Computed values

GGA-PBE run on Ca3Mg3FeP4 (#186) finished: lattice constant a = 8.726 Å, lattice constant c = 6.826 Å
GGA-PBEsol run on ZrSi3O8 (#12) (remark: doubtful: it includes the strain energy of another functional's geometry) finished: formation energy = -2.78 eV per atom
LDA run on Mo4IrPt3 (#25), -0.75% (001) biaxial strain finished: lattice constant a = 2.687 Å, lattice constant b = 4.373 Å, lattice constant c = 9.745 Å, density = 16.84 g/cm³, mean distance to the nearest neighbour = 2.687 Å, shortest distance from Mo to its first shell of neighbours = 2.686 Å
PET-OMAD-S (machine-learned potential) run on Hf2Zr2WC5 (#166), +1% (0001) biaxial strain finished: energy relative to the unstrained cell = 3.570 meV/atom, mean in-plane stress, positive in tension = 4.723 GPa
PBE+D3(BJ) run on AuAgO8Cl2 (#160) (remark: doubtful) finished: hole mass (harmonic mean over directions) = 1.417 m_e
GGA-PBE run on ordered Sc0.5Ga0.5N (#156), at the lattice parameters of ScAlN2 (remark: without LO-TO splitting) finished: highest zone-center phonon = 634 cm⁻¹
optB88-vdW run on LaYNb2O8 (C2), +1.12% shear strain between [001] and [010] (remark: doubtful) finished: electron effective mass = 1.41 electron masses
HSE06@PBE run on SnAl2HfO6 (#123), P = 4 GPa finished: computed smallest direct gap = 3.171 eV
PET-OMat-S (machine-learned potential) run on HfTi2N3 (P-3m1) finished: volume = 10.4 Å³ per atom
PBE+D4 run on CaF2 (#136) finished: computed smallest direct gap = 6.687 eV; vs experiment: CaF2 (Fm-3m): smallest direct gap = 12.1 eV (far-UV reflectance)
MACE-MPA-0 (machine-learned potential) run on HfZr2NbO8 (#82) finished: lowest optical phonon at the zone centre (negative if imaginary) = 89.71 cm⁻¹
GGA-PBE run on pyrite-type PtP2 finished: Poisson's ratio (Hill average) = 0.227, longitudinal speed of sound in a polycrystal = 6.096 km/s, transverse speed of sound in a polycrystal = 3.623 km/s, elastic Debye temperature = 475.6 K
GGA-PBEsol run on La5N4Sb (#12), -1.5% (010) biaxial strain finished: longest distance from N to its first shell of neighbours = 2.712 Å, strain normal to the (010) plane = 1.219 %
GGA-PBEsol run on ordered Sc0.5In0.5N (#166), -2.4% (0001) biaxial strain finished: lowest optical phonon at the zone centre (negative if imaginary) = 140.5 cm⁻¹
PET-OMat-S (machine-learned potential) run on PtPdSn8 (#21) finished: volume = 24.9 Å³ per atom
GGA-PBE run on Ga3AlN4 (Pm), -1% biaxial strain in the (001) plane finished: electron effective mass = 0.21 electron masses
LAK run on LiGaSe2 (#187) (remark: doubtful: it includes the strain energy of another functional's geometry) finished: formation energy = -0.42 eV per atom
GGA-PBEsol run on VNbSe4 (#65), -2% (001) biaxial strain finished: computed band gap = 0.00 eV
GGA-PBE run on 211 MAX phase Nb2AlC, -1% (11-20) biaxial strain finished: volume = 14.5 Å³ per atom
PET-MAD-S 1.6 (machine-learned potential) run on ordered Si2.5Ge0.5N4 (#6) finished: volume = 10.7 Å³ per atom
r²SCAN run on PbZnSSe (#187) (remark: doubtful) finished: density of states within about 0.2 eV of the Fermi level = 0.281 states/eV per atom
LDA run on W2Hf2SeSTe6 (#6) finished: density of states within about 0.4 eV of the Fermi level = 0.395 states/eV per atom
r2SCAN+D3(BJ) run on Hf3SSe5 (#146), -1% (0001) biaxial strain finished: strain normal to the (0001) plane = 0.436 %
rev-vdW-DF2 run on FeNbO2Se2 (#10), ↑↓↑↓ spin stacking of (010) planes finished: largest spin moment on one atom = 3.228 μB, energy relative to the ferromagnetic start = -2.52 meV per Fe atom
GGA-PBEsol run on 14H-SiC, uniaxial strain ε = -1.6% along [11-20] finished: lattice constant a = 3.077 Å, lattice constant c = 35.31 Å, density = 3.253 g/cm³, mean distance to the nearest neighbour = 1.874 Å, shortest distance from Si to its first shell of neighbours = 1.874 Å, longest distance from Si to its first shell of neighbours = 1.893 Å; vs experiment: unstrained SiC (P3m1): a = 3.08, c = 35.277 Å (diffraction); unstrained SiC (hexagonal, P63mc): density = 3.21 g/cm³ (293 K)
GGA-PBEsol run on Pb3CdSe2Te2 (#160), +1.5% shear, axes [11-20] and [1-100] finished: mean distance to the nearest neighbour = 3.006 Å, shortest distance from Se to its first shell of neighbours = 2.863 Å, longest distance from Se to its first shell of neighbours = 3.068 Å
LDA run on ordered CdS0.5Se0.5 (#123), P = 6 GPa finished: volume = 19.2 Å³ per atom
LDA run on dhcp Al finished: density of states within about 0.2 eV of the Fermi level = 0.402 states/eV per atom, mean Fermi velocity = 13.02 10⁵ m/s
GGA-PBE run on Ir6MoSi6 (#191) finished: formation energy = -0.27 eV per atom
GGA-PBEsol run on SbAuPdSn (#156) finished: density of states within about 0.2 eV of the Fermi level = 0.397 states/eV per atom, mean Fermi velocity = 8.661 10⁵ m/s, Drude plasma energy (mean over directions) = 6.463 eV, Drude plasma energy (in the basal plane) = 6.882 eV, Drude plasma energy (along c) = 5.531 eV, resistivity times mean free path, ρλ (mean over directions) = 11.59 10⁻¹⁶ Ω m²
revPBE+D3(BJ) run on SiO2 (#74), +0.8% (100) biaxial strain (remark: doubtful) finished: hole mass (harmonic mean over directions) = 1.930 m_e
rigid-ion Morse (force field) run on Mg4MnO5 (#139), -1% (001) biaxial strain finished: volume = 9.7 Å³ per atom